First-principles data

| compound | space group | system | method | cell volume per atom [A^3/atom] | experimental value |
|---|---|---|---|---|---|
| tetragonal Co10FeMn4Ge5 | I4/m | - | r²SCAN | 12 | - |
| trigonal Ge2Sb2Te2Se3 | P-3m1 | - | r2SCAN+D4 | 27 | - |
| Lu2Rh3Ge | R-3m | - | r²SCAN | 17 | - |
| hexagonal NbHfI6 | P-62m | without spin polarization | r2SCAN+D4 | 39 | - |
| monoclinic KSbP2S6 | P21 | - | r2SCAN+rVV10 | 24 | volume 24.63 Å³/atom (293 K, diffraction) |
| orthorhombic Fe3S2Br5 | Imm2 | - | r2SCAN+U+rVV10 | 30 | - |
| MnFeO3 | Cc | - | r²SCAN | 10 | - |
| tetragonal PrLiSb2 | P4/nmm | - | r2SCAN+rVV10 | 26 | - |